Simulation summary

We ran r2SCAN on cubic CeLuCo4 (space group F-43m, #216) and found that its mass density is 10.20 g/cm3, its energy above the lowest-energy combination of other phases is 57 meV atom⁻¹, its cohesive energy (E_coh) is 4.65 eV atom⁻¹ and its density of states at the Fermi energy is 0.31 per eV per atom.

We ran r2SCAN on rhombohedral Tl3TmU3O12 (space group R-3m, #166) and found that its bulk elastic modulus is 133 GPa.

We ran r2SCAN+rVV10 on cubic MgPtBi (space group F-43m, #216) and found that its magnetization M is 0.0 μ_B/atom.

When hexagonal Hg4I (space group P6/mmm, #191) is calculated with r2SCAN+rVV10, the mass density is 9.60 g/cm3, the cohesive energy (E_coh) is 0.93 eV atom⁻¹ and the density of states at the Fermi energy is 0.18 per eV per atom.

We ran r2SCAN+rVV10 on monoclinic MgGeI4 (space group P2/m, #10) and found that its largest principal effective mass of holes is 3.01 m0, its splitting between the top two valence bands at the VBM is 1.08 eV, its minimum energy separation to the next conduction band for states near the CBM is 0.38 eV, its minimum energy spacing between the highest and second-highest valence bands near the band edge is 0.69 eV, its smallest principal electron effective mass in the layer plane is 0.27 m0 and its ratio of maximum to minimum in-plane electron effective mass is 1.7.

When AgTaSiO5 (space group Cc) is calculated with DD-r2SCANH with spin-orbit coupling, the minimum direct energy gap less the fundamental gap with the dielectric-dependent hybrid DD-r²SCANH is 0.03 eV.

When orthorhombic LuBN (space group Cmcm, #63) is calculated with PBE, the magnetization M is 0.0 μ_B/atom.

We ran HSE06+D3 on trigonal In2O (indium(I) oxide) (space group P-3m1, #164) and found that its mean atomic volume is 18 Å^3/atom.

We ran PBEsol on tetragonal YTe2 (space group P4/nmm, #129) and found that its enthalpy of formation is -1.2 eV atom⁻¹.

When tetragonal Mg2Ir5SiB2 (space group P4/mbm, #127) is calculated with a learned potential, quasi-harmonic to first order, on a structure that the potential relaxed and DFT didn't, the linear thermal expansion coefficient α_c at 300 K calculated with a machine learning interatomic potential is 8.2 ppm/°C.

We ran r2SCAN on α-beryllium sulphate and found that its mean atomic volume is 12 Å^3/atom. In experiments on BeSO4 (I-4), the volume is 11.59 Å³/atom (diffraction).

When Zr2Te4O11Br2 (space group P-1) is calculated with r2SCAN+rVV10, the calculated E_g is 3.0 eV.

When hexagonal YbCuAs (space group P63/mmc, #194) is calculated with PET-OMat, quasi-harmonic to first order (on a structure that the potential relaxed and DFT didn't), the average linear thermal expansion coefficient at 300 K (machine-learning potential) is 3.7 ppm/°C, the mean linear thermal expansion coefficient from 300 to 1000 K predicted by a machine-learning potential is 4.0 ppm/°C, the Grüneisen γ (300 K, ML potential) is 0.46, the lattice thermal expansion coefficient (1/a)(da/dT) at 300 K with an ML potential is 1.1 ppm/°C, the α_b (300 K, MLIP) is 1.1 ppm/°C and the linear thermal expansion coefficient α_c at 300 K calculated with a machine learning interatomic potential is 9.0 ppm/°C.

When orthorhombic AgScOBr (space group Pmmn, #59) is calculated with r2SCAN+rVV10, the mean atomic volume is 21 Å^3/atom.

When hexagonal NbSeCl (space group P63mc, #186) is calculated with optB86b-vdW, the mass density is 5.50 g/cm3.

We ran HSE06 on monoclinic RbAgCd3Te4 (space group Cm, #8) and found that its calculated direct band gap is 1.41 eV.

We ran r2SCAN on orthorhombic CaPtSi3 (space group Cmm2, #35) and found that its enthalpy of formation is -0.6 eV atom⁻¹.

We ran r2SCAN+rVV10 on orthorhombic RbVTeO6 (space group Ima2, #46) (remark: without LO-TO splitting) and found that its highest-frequency Γ mode without LO–TO splitting is 1007 cm^-1.

We ran phonons alone in r2SCAN, at 300 K on Pd5AgP (space group P4/mmm) and found that its r2SCAN electron mean free path at 300 K is 14.5 nm.

We ran r2SCAN on chalcopyrite lithium aluminum telluride and found that its mass density is 3.98 g/cm3, its energy above the lowest-energy combination of other phases is -57 meV atom⁻¹ and its cohesive energy (E_coh) is 3.28 eV atom⁻¹.

When shandite-type Rh3Sn2S2 is calculated with r2SCAN, the enthalpy of formation is -0.6 eV atom⁻¹.

When monoclinic Cr2SeS2 (space group C2/c, #15) is calculated with r2SCAN, the largest site-resolved magnetic moment is 2.82 μ_B, the spontaneous magnetization is 0.78 T and the energetic preference for ferromagnetism over the lowest-lying alternative ordering is 21 meV per magnetic atom.

When ScAlSi (space group Cmcm) is calculated with PBEsol, fully quasi-harmonic, the direction-averaged CLTE (PBEsol, full QHA, T = 300 K) is 11.7 ppm/°C.

We ran the learned potential PET-MAD (at r2SCAN's structures) on cubic Zr3Pt3Sb4 (space group I-43d, #220) and found that its MLIP formation energy is -0.902 eV atom⁻¹, its energy in excess of the mixture or the other attempt from a machine-learned interatomic potential is 19 meV atom⁻¹ and its pressure predicted by a machine-learning interatomic potential for the DFT-relaxed cell is -0.3 GPa.

When tetragonal LuFe2Si2 (space group I4/mmm, #139) (wavelength: 633, thickness: 10) is calculated with PBEsol, from the optical spectrum, the free-carrier plasma frequency ω_p is 3.77 eV.

We ran r2SCAN, harmonic on rhombohedral Li2ZnMo2N4 (space group R-3m, #166) and found that its min. optical phonon freq. at Γ (DFT-r2SCAN, neg. if imag.) is 86 cm^-1, its ω_max(Γ) (r2SCAN, no LO-TO splitting) is 770 cm^-1, its min. cell-doubling phonon freq. (r2SCAN, imaginary as negative) is 48 cm^-1, its frequency of the most unstable phonon mode from r2SCAN (negative, or 0 if all modes are stable) is 0 cm^-1, its highest phonon frequency calculated with r2SCAN is 770 cm^-1 and its mode-averaged phonon frequency ω_avg from the r2SCAN meta-GGA is 444 cm^-1.

We ran r2SCAN on Bi2Ga4O9 (space group Pbam) and found that its largest principal effective mass of holes is 13.09 m0, its splitting between the top two valence bands at the VBM is 0.08 eV, its minimum energy separation to the next conduction band for states near the CBM is 0.71 eV, its minimum energy spacing between the highest and second-highest valence bands near the band edge is 0.00 eV, its splitting between the spin-up and spin-down conduction band minima is 0.00 eV and its splitting between the spin-up and spin-down valence band maxima is 0.00 eV.

We ran r2SCAN with independent particles and HSE06's gap, at long wavelengths on monoclinic Ca2PdTiO6 (space group P21/m, #11) (gap: HSE06, wavelength: 589, thickness: 500) and found that its independent-particle refractive index in the long-wavelength limit is 2.66 and its Δn(ω→0) in the IPA is 0.156.

When monoclinic GeSi3O8 (space group C2, #5) is calculated with r2SCAN, the high-frequency relative permittivity is 2.33, the frequency of the lowest-lying optic mode at the zone centre is 61 cm^-1, the frequency of the highest optical mode at the Γ point (LO–TO splitting included) is 1228 cm^-1 and the mean infrared-active phonon frequency is 358 cm^-1.

When orthorhombic Ga2O3 (gallium(III) oxide) (space group Cmc21, #36) is calculated with r2SCAN, of the electrons alone, the birefringence magnitude is 0.056 and the refractive index is 1.744. Measurements on Ga2O3 (β, C2/m) find a refractive index of 1.89.

We ran PBEsol, of the electrons alone, at long wavelengths on c-sodium thioantimonate and found that its refractive index is 2.255 and its birefringence magnitude is 0.000.

When triclinic TlSbSe2 (space group P1, #1) is calculated with r2SCAN+rVV10, the enthalpy of formation is -0.4 eV atom⁻¹.